DFT results

PBEsol+D3 run on GaZn2AuLa (space group I4mm) finished: density of states within about 0.2 eV of the Fermi level = 0.518 states/eV per atom
DFT-HSE06 run on 4H-silicon carbide, P = 15 GPa finished: theoretical smallest direct gap = 4.446 eV [measured: SiC (3C, F-43m) at ambient pressure: smallest direct gap = 6.0 eV (298 K)]
optPBE-vdW run on VZn (space group P21/m) finished: density of states within about 0.2 eV of the Fermi level = 0.948 states/eV per atom
DFT-PBEsol run on ordered AgInSe0.5S1.5 (space group C2), (001) plane strained biaxially by +1.5%, remaining dimensions unchanged finished: lowest optical phonon at the zone centre (negative if imaginary) = 33.84 cm⁻¹
SevenNet-0 (machine-learned potential) run on PdLiNaF6 (space group P312) finished: volume = 13.2 Å³ per atom
DFT-r2SCAN run on Cs2AsCl5 (space group I4mm), at the lattice parameters of Fr2AsCl5 finished: mean distance to the nearest neighbour = 2.726 Å, mean distance from the Cs site to its 10 nearest neighbours = 3.727 Å
DFT-PBEsol run on CoIrSrSi2 (space group I-4m2) finished: bulk modulus = 107 GPa
DFT-PBEsol run on L12 VNi3 (space group Pm-3m) finished: volume = 10.9 Å³ per atom [measured: VNi3 (I4/mmm): volume = 11.31 Å³/atom (diffraction)]
DFT (LDA) run on Ga4CuIr (space group I422) (remark: doubtful: it includes the strain energy of another functional's geometry) finished: formation energy = -0.24 eV per atom
DFT-HSE06 run on WTi3CN3 (space group P4/mmm) finished: formation energy = -1.22 eV per atom
DFT-HSE06 run on Ag5Mg (space group F-43m) finished: density of states within about 0.2 eV of the Fermi level = 0.319 states/eV per atom
DFT-r2SCAN run on SnInNi2 (space group P6_3/mmc) finished: density of states within about 0.2 eV of the Fermi level = 0.337 states/eV per atom
optB88-vdW run on L12 AuPd3 finished: volume = 15.9 Å³ per atom
DFT-PBEsol run on TiNbCoAl5 (space group P4/mmm) finished: resistivity at 300 K = 46.2 μΩ cm
PBE0-1/3 run on AlTaO4 (aluminum tantalate) (space group F-43m) finished: lowest optical phonon at the zone centre (negative if imaginary) = 61.67 cm⁻¹
DFT-HSE06 run on SnNi2Ta2 (space group Cmmm) finished: density of states within about 0.2 eV of the Fermi level = 0.484 states/eV per atom
DFT-r2SCAN run on BiAuPt6 (space group Fm-3m) finished: density = 19.67 g/cm³, mean distance to the nearest neighbour = 2.865 Å, lattice constant a = 8.104 Å, mean distance from the Bi site to its 12 nearest neighbours = 2.865 Å
DFT-PBEsol run on Mo2RuNb (space group P4/mmm) finished: resistivity times mean free path, ρλ (mean over directions) = 6.909 10⁻¹⁶ Ω m², resistivity times mean free path, ρλ (in the basal plane) = 7.307 10⁻¹⁶ Ω m², resistivity times mean free path, ρλ (along c) = 6.230 10⁻¹⁶ Ω m², Poisson's ratio (Hill average) = 0.340, longitudinal speed of sound in a polycrystal = 6.101 km/s, transverse speed of sound in a polycrystal = 3.002 km/s
DFT-HSE06 run on In4AuSb5 (space group I-4), on the lattice of In4GaSb5 finished: density of states within about 0.2 eV of the Fermi level = 0.423 states/eV per atom
DFT (LDA) run on MoTi7 (space group P4/mmm) finished: volume = 15.6 Å³ per atom
TM run on ordered Sc0.5In0.25Al0.25N (space group Cmmm) finished: volume = 11.0 Å³ per atom
DFT-HSE06 run on ordered Mg0.25Zn0.75Se0.5Te0.5 (space group P3m1), P = 8 GPa finished: lattice constant a = 4.037 Å, lattice constant c = 13.55 Å, density = 5.502 g/cm³, mean distance to the nearest neighbour = 2.459 Å, shortest distance from Mg to its first shell of neighbours = 2.612 Å, longest distance from Mg to its first shell of neighbours = 2.658 Å
DFT-r2SCAN run on Zn3CaSeTe3 (space group R3m) finished: lowest optical phonon at the zone centre (negative if imaginary) = 21.19 cm⁻¹, mean electronic relative permittivity = 6.540, long-wavelength refractive index (mean over directions) = 2.557
r²SCAN-L run on ZrTiAg (space group P4/mmm) finished: density of states within about 0.2 eV of the Fermi level = 0.649 states/eV per atom
GFN1-xTB (tight binding) run on rock salt indium arsenide, under uniaxial strain of -1.5% in the [110] direction (remark: without LO-TO splitting) finished: highest zone-center phonon frequency = 210 cm⁻¹ [measured: unstrained InAs (F-43m): highest zone-centre phonon = 216.3 cm⁻¹ (Raman line scan)]
DFT-r2SCAN run on Sc2RuFe (space group P4/mmm) (remark: doubtful) finished: lowest optical phonon at the zone centre (negative if imaginary) = 117.8 cm⁻¹
DFT-HSE06 run on PdSb2 (palladium diantimonide) (space group Pnnm) finished: formation energy = -0.44 eV per atom
DFT-PBEsol run on AlSc5YN7 (space group R3m) finished: formation energy = -1.87 eV per atom
DFT-HSE06 run on Sb4O4TeS (space group Cmmm) (remark: without LO-TO splitting) finished: highest zone-center phonon frequency = 450 cm⁻¹
DFT-PBEsol run on MgZnO2 (space group P3m1), 1 + 1 superlattice finished: highest zone-centre vibration of the computed cell = 535.4 cm⁻¹
DFT-r2SCAN run on Cu4Ni2Y (space group I4/mmm) finished: density of states within about 0.2 eV of the Fermi level = 0.476 states/eV per atom
DFT-r2SCAN run on GaAlNAs (space group P3m1), at 9 GPa finished: resistivity from phonons at 300 K (in the basal plane) = 37.67 μΩ cm, resistivity from phonons at 300 K (along c) = 49.60 μΩ cm, electron-phonon coupling constant λ = 0.265, electrons' mean free path at 300 K = 18.12 nm